Computed values

Calculations on calcium metaniobate in C2/m, monoclinic with SCAN yield a theoretical smallest direct gap of 4.154 eV.
Calculations on Ba4CdO5 in I4/m with HSE06 yield a theoretical smallest direct gap of 3.481 eV.
As measured, In0.5Al0.5P (alloy, F-43m) has a smallest direct gap of 2.69 eV (film, 5 K). With GW (G0W0@PBE), we obtain for ordered In0.5Al0.5P in P-4m2, tetragonal (under uniaxial strain of +3% in the [001] direction, other dimensions fixed) a theoretical smallest direct gap of 2.236 eV.
Calculations on BClBrI in P21/m, monoclinic ((010) plane strained biaxially by +0.5%) with GW (G0W0@HSE06) yield a theoretical smallest direct gap of 6.790 eV.
Calculations on Ba3RhC3N3 in P63/m, hexagonal (under uniaxial strain of +1.6% in the [11-20] direction, other dimensions fixed) with HSE06 yield a theoretical smallest direct gap of 1.510 eV.
Calculations on ordered HfSi0.5Ge0.5O4 in I-4m2, tetragonal with ωB97X yield a theoretical smallest direct gap of 12.22 eV and a median energy of the optical transitions of 17.66 eV.
With HSE06, we obtain for Li9BiSb2 in Immm, orthorhombic ((001) plane strained biaxially by +1.5%) (remark: doubtful: the step to a band edge, which was taken from another method's bands, may not hold here) a theoretical smallest direct gap of 1.156 eV.
Calculations on CdTiN2 in I-42d, tetragonal (cell parameters taken from ZnTiN2) with PBEsol yield a theoretical smallest direct gap of 2.694 eV.
In experiments on unstrained SiC (3C, F-43m), the smallest direct gap is 6.0 eV (298 K). With HSE06, we obtain for 36H-silicon carbide (+3% [0001] uniaxial strain) a theoretical smallest direct gap of 3.919 eV, an energy relative to the unstrained cell of 15.74 meV/atom and a uniaxial stress, positive in tension of 16.06 GPa.
Calculations on Ge2Zn2SeTe3 in P3m1 with HSE12s yield a theoretical smallest direct gap of 0.489 eV.
With HSE06, we obtain for Mg2GaBiO6 in R3 a theoretical smallest direct gap of 2.969 eV and a hole mass (harmonic mean over directions) of 1.734 m_e.
With B1WC, we obtain for Cs3Na2Cl3IBr in I-4m2 a theoretical smallest direct gap of 4.713 eV.
Calculations on C22H12S2 in P21 (+4.5% shear strain between [010] and [100]) with PBEsol+D3(BJ) (remark: doubtful: the cells may differ in a second way, such as a distortion that only some of them made, so their differences needn't come from the stated change) yield a theoretical smallest direct gap of 1.350 eV.
Calculations on LaAlGeN2O2 in P3m1, trigonal with B3PW91 yield a theoretical smallest direct gap of 2.742 eV.
Measurements on Xe (solid, Fm-3m) find a band gap of 9.33 eV. Calculations on Xe in Im-3m with HSE06+D3 yield a theoretical smallest direct gap of 7.379 eV and an energy relative to the fcc structure of 4.68 meV/atom.
With GW (G0W0@r2SCAN), we obtain for C18H10S4 in P-1, triclinic (at p = 4 GPa) a theoretical smallest direct gap of 1.632 eV.